Simulation summary

Q: What does DFT (r2SCAN) give for V$_{Ga}^{0}$ (14-fold site) in Ga$_8$Co$_4$Y (I4/mmm) (cell size N$_{atoms}$ = 26)?
A: The density of states within about 0.4 eV of the Fermi level is 0.643 states/eV per atom.

Task: estimate the DFT (PBEsol) result for Pt$_{Ti}^{0}$ (site 2 of 2) in PtTi$_3$Se$_6$ (R$\bar{3}$) (relative to the pure elements, supercell of 30 atoms).
Answer: defect formation energy 3.3 eV

Q: What does DFT (PBEsol) give for Cd$_{In}$ (next to 4 Ag, 2 Au and 3 In) in In$_5$Ag$_4$Au$_3$ (Cm) (1-in-15 replacement)?
A: The density of states within about 0.4 eV of the Fermi level is 0.265 states/eV per atom.

Q: What does DFT (PBEsol) give for Mg$_3$SSe$_2$ (Cc)?
A: The lowest optical phonon at the zone centre (negative if imaginary) is 57.07 cm⁻¹, the mean electronic relative permittivity is 4.543 and the long-wavelength refractive index (mean over directions) is 2.131.

Q: What does vdW-DF3-opt1 give for a (11$\bar{2}$0) slab of RuAg (R$\bar{3}$m) (9.5-Å-thick slab) (remark: doubtful: it includes the strain energy of another functional's geometry)?
A: The surface energy is 1.9 J/m2.

Q: What does r2SCAN+D3(BJ) give for AgCN$_4$H$_4$ (P$\bar{1}$)?
A: The lattice constant a is 5.631 Å, the lattice constant b is 5.957 Å and the lattice constant c is 6.342 Å.

Task: estimate the DFT (PBEsol) result for Ti$_2$WHfO$_8$ (P$\bar{4}$m2).
Answer: density of states within about 0.4 eV of the Fermi level 0.233 states/eV per atom

Task: estimate the SevenNet-0 (machine-learned potential) result for ThRb$_4$Se$_4$ (P$\bar{1}$).
Answer: volume 41 Å³/atom

Task: estimate the DFT (PBEsol) result for a (001) slab of TiHf$_4$N$_4$ (I4/m) (6.8-Å-thick slab).
Answer: calculated band gap 0.0 eV

Task: estimate the DFT (PBEsol) result for Cu$_{Ti}$ in corundum-type Ti$_2$O$_3$ (1-in-16 replacement).
Answer: density of states within about 0.4 eV of the Fermi level 0.489 states/eV per atom

Q: What does PET-MAD-S 1.6+D3(BJ) (machine-learned potential) give for Sn3PtS8 (P-3m1)?
A: The energy of formation is -0.6 eV/atom.

Q: What does DFT (PBEsol) give for a thin (110)-oriented layer of CuCo$_2$Ti$_3$ (around 8 angstroms thick, outermost cobalt swapped out for iridium)?
A: The mean distance to the nearest neighbour is 2.524 Å, the height between the outermost atoms is 6.705 Å and the distance from a replaced site to the nearest atom of the rest of the film is 2.496 Å.

Q: What does DFT-LDA give for a sheet of ScOI?
A: The ionization energy is 6.0 eV.

Q: What does HSE03 give for a (010) slab of AuLaS$_2$ (C2/m) (11.5-Å-thick slab)?
A: The ionization energy is 5.4 eV.

Task: estimate the r2SCAN+rVV10 result for Sb substituting for Si in V5Si3 (P63/mcm) (1 in 12) (remark: doubtful).
Answer: substitution energy 1.9 eV

Q: What does hybrid DFT (HSE06) give for a neutral Se vacancy in a sheet of Pd5SnSe2 (32-atom cell, from the pure elements) (remark: doubtful: it includes the strain energy of another functional's geometry)?
A: The defect formation energy is 1.6 eV.

Q: What does DFT (r2SCAN) give for a (11$\bar{2}$0) slab of GaCaLiF$_6$ (P312) (10.2-Å-thick slab)?
A: The surface energy is 0.8 J/m2.

Q: What does DFT (PBEsol) give for Ga$_4$YMg$_2$ (C2/c)?
A: The volume is 19 Å³/atom.

Task: estimate the hybrid DFT (HSE06) result for the (110) surface of CaLaPdAu (F-43m) (10.2 Å film).
Answer: density of states within about 0.2 eV of the Fermi level 0.675 states/eV per atom

Q: What does DFT-LDA give for Al$_5$GaP$_6$ (P$\bar{4}$m2)?
A: The calculated widest gap near the Fermi level is 1.502 eV and the calculated gap between filled and empty levels is 1.502 eV.

Q: What does MACE-MPA-0 (machine-learned potential) give for a (001) slab of ZnSrF$_4$ (I4$_1$/a) (11.6-Å-thick slab)?
A: The surface energy is 0.4 J/m2.

Task: estimate the DFT-LDA result for a (101) slab of AgTi$_2$ (I4/mmm) (8.4-Å-thick slab).
Answer: density of states within about 0.2 eV of the Fermi level 1.273 states/eV per atom

Task: estimate the LAK result for Ta$_{Nb}$ in MoW$_2$Nb (Fm$\bar{3}$m) (with 25% tantalum).
Answer: density of states within about 0.4 eV of the Fermi level 0.431 states/eV per atom

Q: What does hybrid DFT (HSE06) give for a two-dimensional structure of SnGeO$_3$ (R$\bar{3}$) (N = 2 layers)?
A: The ionization energy is 5.5 eV.

Task: estimate the DD-RSH-CAM result for In$_{Se}$ (site 2 of 2) in gamma-GaSe (1-in-14 replacement) (remark: doubtful: the run may have ended in a false, metastable or unconverged electronic or spin state).
Answer: calculated widest gap near the Fermi level 0.532 eV, calculated gap between filled and empty levels 0.000 eV, net spin moment of the cell 0.250 μB and largest spin moment on one atom 0.029 μB
When undoped GaSe (R3m) is measured, the band gap is 2.1 eV (Photoluminescence).

Task: estimate the hybrid DFT (HSE06) result for CaRbCl$_3$ (P4/mbm).
Answer: lattice constant a 7.497 Å, lattice constant c 5.473 Å, density 2.504 g/cm³, mean distance to the nearest neighbour 2.862 Å and shortest distance between two atoms 2.725 Å

Q: What does DFT (r2SCAN) give for a (110) slab of NiTiHf$_2$ (P4/mmm) (4.4-Å-thick slab)?
A: The surface energy is 1.7 J/m2.

Q: What does rVV10 give for Cl$_{S}$ (site 2 of 7) in MoW$_3$S$_7$Te (P3m1) (1-in-28 replacement) (remark: doubtful)?
A: The net spin moment of the cell is 0.164 μB and the largest spin moment on one atom is 0.048 μB.

Task: estimate the BEEF-vdW result for AlGa$_2$InP$_4$ (Pmm2).
Answer: calculated widest gap near the Fermi level 1.446 eV and calculated gap between filled and empty levels 1.446 eV

Task: estimate the OFR2 result for Ti substituting for Mo (site 2 of 3) in NbVMo6 (P4/mmm) (1 in 24) (remark: doubtful: it includes the strain energy of another functional's geometry).
Answer: substitution energy -0.3 eV

Task: estimate the DFT (r2SCAN) result for V$_{Cr}^{0}$ in SnRh$_2$Cr (I4/mmm) (cell size N$_{atoms}$ = 32) (remark: doubtful: the average over energy may be far from the value at the Fermi level itself, and can even change the other way).
Answer: density of states within about 0.4 eV of the Fermi level 0.553 states/eV per atom

Task: estimate the DFT (PBEsol) result for Cu$_2$MgSiSTe$_3$ (Cm).
Answer: bulk modulus 60 GPa